Computed values

According to WC, TaNbCN [P3m1, #156] (2 + 2 superlattice) has an electronic density of states near the Fermi level (within about 0.4 eV) of 0.498 states/eV per atom.
At the PBEsol level, Fe2CoAg [Pmmm, #47] (remark: doubtful: it includes the strain energy of another functional's geometry) shows an E_form of 0.26 eV per atom.
At the WC level, AuNiPdGe [P3m1, #156] (remark: doubtful) shows an electronic density of states near the Fermi level (within about 0.4 eV) of 0.669 states/eV per atom.
According to PBE+D3(BJ), VSnSe2S2 [P-3m1] (4 + 4 superlattice) has an electronic density of states near the Fermi level (within about 0.4 eV) of 0.479 states/eV per atom, a DOS spin polarization near EF of 68.52 % and a highest spin magnetic moment among all atomic sites of 1.210 μ_B.
At the HSE06 level, a freestanding sheet of Cd2AsBr (two layers, parallel, Cd over Cd) (remark: doubtful) shows a VBM depth below vacuum of 4.88 eV.
At the EAM (force field) level, FePtPdNi [Pmmm, #47] shows a modulus of rigidity (Hill average) of 52.19 GPa and an E_VRH of 143.7 GPa.
According to PBE, Zn2SeS [P-4m2, #115] has a reciprocal of the direction-averaged inverse hole effective mass of 0.298 mₑ.
Experimentally, HgTe (F-43m) has a volume of 33.85 Å³/atom (diffraction). At the PBE level, wurtzite HgTe [P63mc] shows a volume per atom of 36.9 Å³/atom.
At the MS2 level, a freestanding sheet of Sb2SeTe2 (remark: doubtful: it includes the strain energy of another functional's geometry) shows an E_form of -0.12 eV per atom.
At the PET-OMAD-S (machine-learned potential) level, ZrTi2VSi2Ge2 [Pmm2] (1 + 1 superlattice) shows an E_form of -0.49 eV per atom.
According to LDA, CdAg [P-3m1, #164] (2 + 2 superlattice) (remark: doubtful) has an electronic density of states near the Fermi level (within about 0.4 eV) of 0.289 states/eV per atom.
At the LDA level, Cu2TaNbO6 [R-3] (1 + 1 superlattice) (remark: doubtful) shows a reciprocal of the direction-averaged inverse hole effective mass of 2.496 mₑ.
At the PBEsol level, TiPtSe2Te2 [P3m1, #156] (2 + 2 superlattice) shows an E_form of -0.63 eV per atom.
At the LDA level, a freestanding sheet of In2GaSe4 (remark: doubtful: it includes the strain energy of another functional's geometry) shows an E_form of -0.39 eV per atom.
According to PBEsol, Co2PdPtNi4 [P2/m] (2 + 2 superlattice) has a density ρ of 11.62 g/cc, a mean NN distance of 2.534 Å, a lattice parameter along the a axis of 4.384 Å, a lattice parameter b of 2.581 Å, a lattice parameter c of 16.57 Å and an interaxial angle β in the conventional cell of 94.69 °.
At the PBE level, MgZnSi2O6 [P2/m, #10] (2 + 2 superlattice) shows a volume per atom of 9.8 Å³/atom.
According to r2SCAN, SrPbBiTaO6 [Cm, #8] (1 + 1 superlattice) (remark: doubtful) has a reciprocal of the direction-averaged inverse hole effective mass of 0.740 mₑ.
According to MACE-MPA-0+D3(BJ) (machine-learned potential), CuAgIn2S4 [P-4m2, #115] (2 + 2 superlattice) has a volume per atom of 22.7 Å³/atom.
According to r2SCAN, a freestanding sheet of Ta2SiS2 (two layers, turned 180°, S over S) has an electronic density of states near the Fermi level (within about 0.2 eV) of 0.315 states/eV per atom.
At the PBEsol level, HfNbSi2C4 [P3m1, #156] (2 + 2 superlattice) shows a volume per atom of 12.6 Å³/atom.
According to rev-vdW-DF2, a freestanding sheet of SrPbPI (two layers, turned 180°, Pb over P) has a lattice parameter along the a axis of 4.293 Å, a mean NN distance of 2.997 Å, a vertical height h between the lowest and highest atoms of 13.78 Å and a distance between the centres of the two layers of 8.508 Å.
According to SCAN, KNaLi2Te2 [Pccm] (2 + 2 superlattice) (remark: doubtful: it includes the strain energy of another functional's geometry) has an E_form of -1.18 eV per atom.
At the PET-OMAD-S (machine-learned potential) level, HgZnSiSe2S2 [C2, #5] (1 + 1 superlattice) shows a volume per atom of 22.6 Å³/atom.
At the PBE level, B1 SrS shows a me* of 0.42 mₑ.